Computed values

Na2Te (space group Fm-3m)
functional: PBE0
computed minimum vertical band gap: 3.539 eV

aluminium nitride, (0001) plane strained biaxially by -0.75%
functional: HSE06@PBE
computed minimum vertical band gap: 5.704 eV
observed: unstrained AlN (P63mc): band gap = 6.02 eV

gallium monophosphide
functional: GW (G0W0@PBEsol)
computed minimum vertical band gap: 2.725 eV
observed: smallest direct gap = 2.9 eV

Ga2AlP2Sb (space group I-4m2)
functional: HSE06@PBE
computed minimum vertical band gap: 1.202 eV

cubic perovskite CsHgF3 (space group Pm-3m, cubic)
functional: GW (G0W0@PBE)
computed minimum vertical band gap: 4.847 eV

cubic dimagnesium germanide
functional: HSE06@PBE
computed minimum vertical band gap: 1.693 eV
observed: smallest direct gap = 1.64 eV (antifluorite, E0 transition at k = 0, tentative assignment, electroreflectance)

AgAlO2 (space group P63/mmc), at 4 GPa
functional: HSE06@PBE
remark: doubtful: the step to a band edge, which was taken from another method's bands, may not hold here
computed minimum vertical band gap: 4.040 eV

zincblende boron nitride, (110) plane strained biaxially by +1%
functional: HSE06@PBE
computed minimum vertical band gap: 10.30 eV
observed: BN (hexagonal (layered), P63/mmc): smallest direct gap = 6.42 eV (film, 300 K, photocurrent excitation spectroscopy)

antifluorite dirubidium sulfide (space group Fm-3m, cubic), +2.4% equibiaxial strain in (110), other strain components zero
functional: DFT-HSE06
computed minimum vertical band gap: 3.252 eV

Li2CaPbO4 (space group I-42m, tetragonal), with the lattice vectors of Li2CaGeO4
functional: DFT-PBEsol
computed minimum vertical band gap: 1.807 eV

YGaN2 (space group P-4m2, tetragonal)
functional: GW (G0W0@LDA)
computed minimum vertical band gap: 2.616 eV

wurtzite carborundum
functional: GW (G0W0@PBEsol)
computed minimum vertical band gap: 4.987 eV
observed: SiC (3C, F-43m): smallest direct gap = 6.0 eV (298 K)

beta-silver monoiodide (space group P6_3mc, hexagonal)
functional: PBE0
computed minimum vertical band gap: 3.207 eV
observed: band gap = 2.8 eV (wurtzite, 300 K)

aluminium arsenide, (111) plane strained biaxially by -0.8%
functional: HSE03
computed minimum vertical band gap: 2.713 eV
observed: unstrained AlAs (F-43m): smallest direct gap = 3.1 eV (0 K, at zone centre)

AlB2P2As (space group I-4m2, tetragonal)
functional: rSCAN
computed minimum vertical band gap: 0.862 eV

LiScS2 (space group R-3m, rhombohedral)
functional: DFT-HSE06
computed minimum vertical band gap: 3.666 eV

ZnO (space group F-43m)
functional: DFT-PBEsol
computed minimum vertical band gap: 0.579 eV
observed: band gap = 3.27 eV (zinc blende)

tetragonal silicon(IV) sulfide, (001) plane strained biaxially by -4.5%
functional: DFT-r2SCAN
computed minimum vertical band gap: 3.494 eV

InAl2P3 (space group I-4m2, tetragonal)
functional: GW (G0W0@PBE)
computed minimum vertical band gap: 2.511 eV

MgHgS2 (space group P-4m2), +1% biaxial strain in the (001) plane
functional: DFT-PBEsol
computed minimum vertical band gap: 1.043 eV

rocksalt lithium chloride
functional: DFT-PBE
computed minimum vertical band gap: 6.205 eV
observed: band gap = 9.4 eV

ReSTe (space group F-43m, cubic)
functional: DFT-HSE06
computed minimum vertical band gap: 1.150 eV

Ga2AlAs3 (space group Imm2, orthorhombic)
functional: DFT-PBEsol
computed minimum vertical band gap: 0.889 eV

InGaAlN3 (space group P3m1)
functional: HSE06@PBE
computed minimum vertical band gap: 1.944 eV

TiSiC2 (space group P3m1), +2.25% uniaxial strain along [11-20]
functional: DFT-PBEsol
computed minimum vertical band gap: 1.066 eV

CdMgSSe (space group R3m, rhombohedral)
functional: MS2
computed minimum vertical band gap: 2.128 eV

MgZnO2 (space group P-6m2, hexagonal), -3% equibiaxial strain in (0001), other strain components zero
functional: HSE06@PBE
computed minimum vertical band gap: 4.081 eV
observed: MgZnO2 (alloy, P63mc): band gap = 4.5 eV (film)

HfSiC2 (space group P3m1, trigonal)
functional: DFT-HSE06
computed minimum vertical band gap: 2.119 eV

Sc3AlN4 (space group P-6m2, hexagonal)
functional: r2SCANh
computed minimum vertical band gap: 2.832 eV

cubic barium difluoride
functional: GW (G0W0@PBE)
computed minimum vertical band gap: 9.767 eV
observed: smallest direct gap = 11.0 eV (far-UV reflectance)

cubic SrF2 (space group Fm-3m), -1.5% biaxial strain in the (110) plane
functional: WC
computed minimum vertical band gap: 7.105 eV

gallium monoarsenide, at 6 GPa
functional: DFT-PBE
computed minimum vertical band gap: 0.762 eV
observed: GaAs (cubic, F-43m) at ambient pressure: band gap = 1.35 eV